Experimentally, CoGeO3 (C2/c) has a volume of 11.11 Å³/atom (diffraction). When clinopyroxene cobalt metagermanate is calculated with r²SCAN+U, the atomic volume is 11.1 Å3/atom.

We ran r2SCAN on CaY2ZrN4 [P2/m] and found that its atomic volume is 13.9 Å3/atom.

We ran r2SCAN on KVSe2 [R-3m] and found that its atomic volume is 23.9 Å3/atom.

When Ba2NpNbO6 [C2/m] is calculated with r2SCAN, the atomic volume is 15.7 Å3/atom.

When Cu<sub>11</sub>NiY [C2/m] is calculated with r2SCAN, the atomic volume is 12.8 Å3/atom.

We ran r2SCAN on Bi<sub>2</sub>O<sub>9</sub>Ra<sub>3</sub>Sr [P-3m1] and found that its atomic volume is 17.1 Å3/atom.

When Mg<sub>3</sub>Rh<sub>4</sub>Y [P4/mmm] is calculated with r2SCAN, the atomic volume is 16.1 Å3/atom.

When InRuI6 [C2] is calculated with r²SCAN+rVV10, the atomic volume is 36.2 Å3/atom.

We ran r2SCAN on B<sub>4</sub>MoV<sub>3</sub> [Pmm2] and found that its atomic volume is 9.3 Å3/atom.

We ran r2SCAN on Cd<sub>2</sub>Na<sub>3</sub>O<sub>6</sub>Ru [C2/m] and found that its atomic volume is 12.3 Å3/atom.

Experiment gives Ni2Zn11 (I-43m) a volume of 13.65 Å³/atom (diffraction). We ran r2SCAN on Ni<sub>2</sub>Zn<sub>11</sub> [I-43m] and found that its atomic volume is 13.2 Å3/atom.

We ran r²SCAN+rVV10 on MnPa2S6 [Pnnm] and found that its atomic volume is 24.6 Å3/atom.

When Pt<sub>5</sub>V<sub>4</sub>Zn [P4/mmm] is calculated with r2SCAN, the atomic volume is 14.2 Å3/atom.

When Br<sub>6</sub>CuOsTl [P312] is calculated with r²SCAN+rVV10, the atomic volume is 29.7 Å3/atom.

When Br<sub>5</sub>I<sub>2</sub>Mn [I4] is calculated with r²SCAN+rVV10, the atomic volume is 33.2 Å3/atom.

In experiments on PbC12N4H10Cl2 (P-1), the volume is 12.64 Å³/atom (100 K, diffraction). When PbC<sub>12</sub>N<sub>4</sub>H<sub>10</sub>Cl<sub>2</sub> [P-1] is calculated with r²SCAN+rVV10, the atomic volume is 12.5 Å3/atom.

When La4BiTe3 [I4/mmm] is calculated with r²SCAN+rVV10, the atomic volume is 34.4 Å3/atom.

We ran r2SCAN on La<sub>2</sub>Na<sub>3</sub>PaS<sub>6</sub> [C2/m] and found that its atomic volume is 24.8 Å3/atom.

We ran r2SCAN on Ca<sub>5</sub>Sn<sub>2</sub> [Ibam] and found that its atomic volume is 32.1 Å3/atom.

We ran r2SCAN on Co<sub>3</sub>GaSn<sub>5</sub> [C2/m] and found that its atomic volume is 20.6 Å3/atom.

When Ag<sub>5</sub>Sc<sub>6</sub>Sn [Immm] is calculated with r2SCAN, the atomic volume is 20.4 Å3/atom.

When hexagonal Er₈CoGa₃ [P6₃mc, No. 186] is calculated with r2SCAN, the atomic volume is 23.9 Å3/atom.

When CaMn<sub>2</sub>O<sub>6</sub>Sr [I-42m] is calculated with r²SCAN+U, the atomic volume is 10.7 Å3/atom.

We ran r2SCAN on double perovskite Ca<sub>2</sub>InO<sub>6</sub>Ta and found that its atomic volume is 12.5 Å3/atom.